Calculated properties

Calculations on N on the O site (6-fold site) in A-type lanthanum oxide (+1% (0001) epitaxial strain, dopant fraction 1/18) with HSE06@PBE yield a calculated widest band gap in the vicinity of the Fermi level of 2.191 eV, a calculated electronic gap between occupied and empty levels of 1.922 eV and a largest local spin magnetic moment μ_spin of 0.276 μ_B. As measured, undoped La2O3 (P-3m1) has a band gap of 5.4 eV (single crystal, optical absorption edge).
With DFT-PBEsol, we obtain for CdZnS2 in R3m an a of 3.936 Å, a c-axis length of 19.52 Å, a mass per unit volume of 4.603 g/cm³, a mean nearest-neighbor separation of 2.369 Å and a shortest nearest-neighbor distance of 2.310 Å.
Calculations on Mg3ZnO4 in P4/mmm with SevenNet-l3i5 (machine-learned potential) yield a heat of formation of -2.4 eV atom⁻¹.
Calculations on an ultrathin sheet of SnBiSbTe4 in R3m (1 ML) with rev-vdW-DF2 yield a hole conductivity effective mass (directional harmonic mean) of 0.176 mₑ.
Calculations on Zn on the Ga site (next to 2 As and 2 P) in Ga2Al2As3P in Pm (on 1 of 8 sublattice sites) with DFT-PBE yield a calculated widest band gap in the vicinity of the Fermi level of 1.213 eV and a calculated electronic gap between occupied and empty levels of 0.000 eV.
Calculations on Br substituting for Se (site 3 of 4) in Hf3TiSe8 in P2/m (1 in 16) with r2SCAN+rVV10 (remark: doubtful: it includes the strain energy of another functional's geometry) yield a ΔE_sub of -0.2 eV.
Calculations on BaSrZrRuO6 in Cm with DFT-PBE yield an average distance d_avg from Ba to the 8 nearest atoms of 2.733 Å and an average distance d_avg from Sr to the 8 nearest atoms of 2.638 Å.
Calculations on Cl substituting for S (next to 3 W) in NbWS4 in P-6m2 (1 in 16) with PBE+D3(BJ) yield a DOS within ~0.4 eV of EF of 0.380 states/eV per atom.
With DFT-PBEsol, we obtain for a neutral native Sc interstitial in ScIn2Al3N6 in P3m1 (simulation box of 36 atoms) a displacement d_max of the most displaced host atom of 0.790 Å.
With DFT (r2SCAN), we obtain for Hf2ZrTaO8 in Amm2 (remark: doubtful) a DOS within ~0.4 eV of EF of 0.321 states/eV per atom.
Calculations on alpha-tantalum hemicarbide in P-3m1 with DFT (r2SCAN) yield an a of 3.113 Å, a c-axis length of 4.947 Å, a mass per unit volume of 14.95 g/cm³, a mean nearest-neighbor separation of 2.192 Å and a shortest nearest-neighbor distance of 2.192 Å. In the lab, it shows a = 3.103, c = 4.938 Å (experimental value quoted from Bowman) and a density of 15.1 g/cm³ (298 K).
With DFT-PBEsol, we obtain for a (010)-oriented GeSiO4 surface in Cmmm (thickness t = 12.2 Å) a mean nearest-neighbor separation of 1.796 Å, a distance between the top and bottom atomic planes of the slab of 11.62 Å and a shortest nearest-neighbor distance of 1.698 Å.
Calculations on a neutral As-site vacancy (site 2 of 3) in Al2AsSb in P3m1 (relative to the pure elements, supercell of 48 atoms) with DFT (r2SCAN) (remark: doubtful: it includes the strain energy of another functional's geometry) yield a defect formation enthalpy ΔHf of 4.1 eV.
With DFT-PBEsol, we obtain for Mn on the vanadium site in CrVO3 in R3c (on 1 of 8 sublattice sites) a DOS within ~0.4 eV of EF of 0.402 states/eV per atom, a spin polarization around the Fermi energy of -91.30 %, a total spin moment per cell of 6 μ_B and a largest local spin magnetic moment μ_spin of 3.015 μ_B.
With DFT-PBE, we obtain for a (010)-oriented Ni2GeSi surface in P2_1/m (thickness t = 3.4 Å) a DOS within ~0.2 eV of EF of 0.633 states/eV per atom.
With PET-OMAD-S (machine-learned potential), we obtain for a (11-20)-oriented Ga3As2Sb surface in P3m1 (thickness t = 8.2 Å) a surface energy per unit area of 0.5 J m⁻².
With PBEsol+D3, we obtain for the (11-20) surface of CuPt-ordered Ga2PAs in R3m (8.0 Å film) an E_vac − E_VBM of 5.2 eV.
With RPBE, we obtain for Ba2GeSe2S2 in P2_1/m (remark: doubtful: it includes the strain energy of another functional's geometry) a heat of formation of -1.3 eV atom⁻¹.
Calculations on a (11-20)-oriented GaAl2Sb3 surface in P3m1 (thickness t = 4.4 Å) with DFT-PBEsol yield a surface energy per unit area of 0.5 J m⁻².
With DFT-PBE, we obtain for a (010)-oriented SnSi3CGe3 surface in Cm (thickness t = 7.7 Å) a work function of 4.8 eV.
Calculations on a neutral C-on-N antisite defect in Zr2CN in P4/mmm (relative to the pure elements, supercell of 32 atoms) with DFT (r2SCAN) yield a defect formation enthalpy ΔHf of 1.7 eV.
Calculations on In2Al3Sb5 in Imm2 with rev-vdW-DF2 yield a heat of formation of -0.1 eV atom⁻¹.
Calculations on Hf2Ta3 in C2/m with PET-OMAD-S (machine-learned potential) yield a heat of formation of 0.1 eV atom⁻¹.
Calculations on AuAlTe2 in Cm with PET-MAD-S 1.6 (machine-learned potential) yield a volume per atom of 31 Å³ per atom.
With PET-OMAD-S (machine-learned potential), we obtain for a neutral Se-site vacancy (next to 3 Nb) in NbWSe4 in P-6m2 (relative to the pure elements, supercell of 24 atoms) (remark: doubtful: it includes the strain energy of another functional's geometry) a defect formation enthalpy ΔHf of 2.6 eV.
With DFT-PBE, we obtain for CrB-type YGe in Cmcm a volume per atom of 23 Å³ per atom.
With DFT (LDA), we obtain for a sheet of ZrTi3Te4P2 (remark: doubtful: it includes the strain energy of another functional's geometry) an enthalpy of mixing from the two-dimensional end members Ti2Te2P and Zr2Te2P of the same structure type of 14.47 meV/atom.
Calculations on a (110)-oriented HfPdAl surface in F-43m (thickness t = 10.9 Å) with DFT (LDA) yield a work function of 4.2 eV.
Calculations on a (100)-oriented Ba2TiMnSb4 surface in I-4m2 (thickness t = 8.9 Å) with DFT-PBE (remark: doubtful) yield a DOS within ~0.2 eV of EF of 0.413 states/eV per atom, a spin polarization around the Fermi energy of -13.94 % and a largest local spin magnetic moment μ_spin of 3.486 μ_B.
Calculations on Ni in Fm-3m with DFT-PBE yield a DOS within ~0.4 eV of EF of 1.474 states/eV per atom, a spin polarization around the Fermi energy of -67.75 % and a largest local spin magnetic moment μ_spin of 0.648 μ_B. Measurements on it find an ordered moment of 0.6 μB (for Ni, reduced to saturation at 0 K).
With DFT-PBEsol, we obtain for Sn4In3SbSe10 in Pm a heat of formation of -0.4 eV atom⁻¹.
Calculations on a neutral Al-site vacancy (site 2 of 2) in Ga2AlP3 in P3m1 (simulation box of 48 atoms) with DFT-PBEsol yield an average outward displacement of the defect's nearest neighbors of -0.129 Å and a displacement d_max of the most displaced host atom of 0.146 Å.